Computed values

formula & symmetry & case & theory & remark & result & experiment \\
\hline
Mg5Ta3N8 & R-3m & - & GGA-PBEsol & - & K$_{0}$ 207 GPa & - \\
intermetallic Co$_{3}$Ga (10$\bar{1}$0) surface & No. 194 & - & r²SCAN & - & work function 4.7 eV & - \\
hafnium tantalum nitride (HfTa$_{2}$N$_{4}$) & No. 63 & neutral N vacancy defect, nitrogen-rich environment & r²SCAN & - & formation energy 2.1 eV & - \\
barium platinum oxide (Ba$_{4}$Pt$_{3}$O$_{9}$) & No. 1 & - & a search for surface states (r²SCAN) & may differ on a face or cut of like energy; a learned potential puts a cut that couldn't be used 0.39 J/m² lower & computed surface E$_{g}$ with a semi-local functional 0.00 eV & - \\
Ba$_{2}$SrTeO$_{6}$ & No. 148 & - & an estimate of Ce³⁺'s light (r²SCAN+U ΔSCF and a learned potential's force constants) & - & estimated Stokes shift for trivalent cerium 0.40 eV; estimated FWHM of each of the two Ce³⁺ emission bands at room temperature 285 meV & - \\
CuIn$_{3}$P$_{2}$S$_{2}$ & No. 115 & - & r²SCAN & - & mean atomic volume 23 Å3/atom & - \\
BaPdBi & Pnma & (211) surface & r²SCAN & perhaps lowered by a distortion & E$_{surf}$ 0.5 J m⁻² & - \\
BaGe$_{7}$N$_{10}$ & No. 7 & - & r²SCAN+rVV10 & - & shear modulus μ 72 GPa; Young's modulus (Y) 182 GPa & - \\
calcium titanium nitride (CaTi$_{2}$N$_{3}$) & No. 164 & rich: N & r²SCAN & - & γ (most stable face and termination, N-rich limit) 1.03 J m⁻²; work function of the most stable termination of the lowest-energy surface in the N-rich limit 2.37 eV & - \\
TmNiSb & F-43m & - & HSE & 4f levels left out & computed E$_{g}$ (direct) 1.55 eV; computed electronic band gap E$_{g}$ with SOC included 0.39 eV & band gap 0.26 eV (polycrystal, 97% dense, Arrhenius fit of the intrinsic resistivity above 750 K) \\
zircon-type ZrSiO$_{4}$ & - & - & r²SCAN (on a learned potential's structures, which DFT didn't relax again where its forces were small, with any size correction from that potential's own relaxations) & - & lowest energy barrier for long-range migration of interstitial Cu 0.035 eV & - \\
Cd3BeSe4 & I-42m & - & the study of doping limits (r²SCAN+rVV10, against HSE06's band edges) & - & n-type doping limit (E$_{CBM}$ − E$_{F}$) -0.38 eV; p-type Fermi-level pinning energy above the valence-band maximum -0.27 eV & - \\
YFeAl4 & Pmma & - & r²SCAN & - & net magnetization 0.0 μB/atom & - \\
Mn$_{4}$OF$_{6}$ & No. 137 & double counting: following, kelvin: 600 & r²SCAN+DMFT at 600 K, paramagnetic & - & largest long-lived local moment along one axis in paramagnetic DMFT 4.91 Bohr magnetons; largest single-axis instantaneous local moment from dynamical mean-field theory 4.92 Bohr magnetons & - \\
In3GaO6 & R-3 & - & the study of doping limits (r²SCAN, against HSE06's band edges) & - & n-type doping limit (E$_{CBM}$ − E$_{F}$) -1.77 eV; p-type Fermi-level pinning energy above the valence-band maximum 1.10 eV; lower of the n-type and p-type doping limits -1.77 eV & - \\
Zn$_{2}$GeSe$_{4}$ & No. 82 & - & r²SCAN & - & net magnetization 0.0 μB/atom & - \\